DFT results

SCC-DFTB (tight binding) run on Si-I finished: mean atomic volume = 20.3 Å³ per atom; vs experiment: volume = 20.02 Å³/atom (298 K, diffraction)
DFT (PBEsol) run on ordered Cd0.5Zn0.5O (No. 160) finished: mean atomic volume = 13.9 Å³ per atom
DFT-LDA run on TiSiC2 (P3m1), +2.25% uniaxial strain along [11-20] finished: mean atomic volume = 11.4 Å³ per atom
DFT (r2SCAN) run on HP3-SiS2 finished: mean atomic volume = 22.3 Å³ per atom; vs experiment: volume = 21.34 Å³/atom (diffraction)
GFN1-xTB (tight binding) run on GeC (No. 166) finished: mean atomic volume = 12.9 Å³ per atom
DFT (r2SCAN) run on rock-salt ZrN (Fm-3m) finished: mean atomic volume = 12.1 Å³ per atom; vs experiment: volume = 11.99 Å³/atom (diffraction)
PET-OMat-S (machine-learned potential) run on ordered Ga0.5Al0.5N (No. 156), -2.4% (0001) biaxial strain finished: mean atomic volume = 10.8 Å³ per atom
SCAN run on In3PSb2 (No. 44) finished: mean atomic volume = 31.3 Å³ per atom
revPBE run on NaCl-type BaTe finished: mean atomic volume = 45.4 Å³ per atom; vs experiment: volume = 42.62 Å³/atom (diffraction)
DFT (r2SCAN) run on TaSiC2 (No. 115) finished: mean atomic volume = 12.3 Å³ per atom
PET-MAD-S 1.6 (machine-learned potential) run on cubic CdSe (No. 216) finished: mean atomic volume = 28.9 Å³ per atom; vs experiment: CdSe (P63mc): volume = 28.05 Å³/atom (diffraction)
DFT (PBEsol) run on Ba2Mg4Bi3As (Cm) finished: mean atomic volume = 31.5 Å³ per atom
DFT (PBEsol) run on La2O2Se (No. 164), uniaxial strain ε = +0.75% along [0001] finished: mean atomic volume = 20.2 Å³ per atom; vs experiment: unstrained La2O2Se (P-3m1): volume = 20.44 Å³/atom (diffraction)
DFT (r2SCAN) run on Sc2BC2 (No. 139) finished: mean atomic volume = 11.8 Å³ per atom
PET-OMAD-S (machine-learned potential) run on RuAl2 (I4/mmm) finished: mean atomic volume = 13.7 Å³ per atom
PET-OMat-S (machine-learned potential) run on rock-salt ZnO (No. 225) finished: mean atomic volume = 10.2 Å³ per atom; vs experiment: ZnO (P63mc): volume = 11.90 Å³/atom (293 K, diffraction)
PET-OMAD-S (machine-learned potential) run on SrGaSiH (P3m1) finished: mean atomic volume = 18.0 Å³ per atom; vs experiment: volume = 19.00 Å³/atom (diffraction)
DFT (PBE) run on cubic SrF2 (Fm-3m) finished: mean atomic volume = 16.7 Å³ per atom; vs experiment: volume = 16.26 Å³/atom (diffraction)
PET-OMAD-S (machine-learned potential) run on In2AlAs3 (Imm2) finished: mean atomic volume = 26.3 Å³ per atom
r2SCAN+SOC run on MoGeC2 (No. 160) finished: mean atomic volume = 12.5 Å³ per atom
MEAM (force field) run on cubic diamond (C), uniaxial strain ε = +0.8% along [001] finished: mean atomic volume = 5.6 Å³ per atom; vs experiment: unstrained C (Fd-3m): volume = 5.67 Å³/atom (323 K, diffraction)
DFT (PBEsol) run on LiBGeO4 (No. 82), at 3 gigapascals finished: mean atomic volume = 9.7 Å³ per atom; vs experiment: LiBGeO4 (I-4) at ambient pressure: volume = 9.99 Å³/atom (diffraction)
SevenNet-l3i5 (machine-learned potential) run on fluorite-type AuAl2, +1% (001) biaxial strain finished: mean atomic volume = 18.7 Å³ per atom; vs experiment: unstrained AuAl2 (Fm-3m): volume = 18.00 Å³/atom (diffraction)
DFT (r2SCAN) run on Pd (Fm-3m), +2.25% biaxial strain in the (001) plane finished: mean atomic volume = 15.0 Å³ per atom; vs experiment: unstrained Pd (Fm-3m): volume = 14.71 Å³/atom (diffraction)
r2SCAN+D3(BJ) run on NaAgBr2 (No. 123) finished: mean atomic volume = 24.4 Å³ per atom
DFT-LDA run on CaC2-type LaC2 finished: mean atomic volume = 16.1 Å³ per atom; vs experiment: volume = 16.95 Å³/atom (diffraction)
MACE-MPA-0 (machine-learned potential) run on Ta2WN3 (No. 189) finished: mean atomic volume = 11.0 Å³ per atom
DFT (PBEsol) run on hexagonal VB2, uniaxial strain ε = +0.75% along [11-20] finished: mean atomic volume = 7.7 Å³ per atom; vs experiment: unstrained VB2 (P6/mmm): volume = 7.93 Å³/atom (295 K, diffraction)
DFT (r2SCAN) run on ordered Al0.25Sc0.25In0.5N (No. 119) finished: mean atomic volume = 11.4 Å³ per atom
PET-OMat-S (machine-learned potential) run on B2AsN (No. 115) finished: mean atomic volume = 9.7 Å³ per atom
PET-OMAD-S (machine-learned potential) run on O3-LiCoO2, +1.5% (0001) biaxial strain finished: mean atomic volume = 8.1 Å³ per atom; vs experiment: unstrained LiCoO2 (R-3m): volume = 8.06 Å³/atom (diffraction)
DFT-LDA run on rock-salt InTe, at 1.5 gigapascals finished: mean atomic volume = 27.4 Å³ per atom; vs experiment: InTe (Fm-3m) at ambient pressure: volume = 29.22 Å³/atom (diffraction)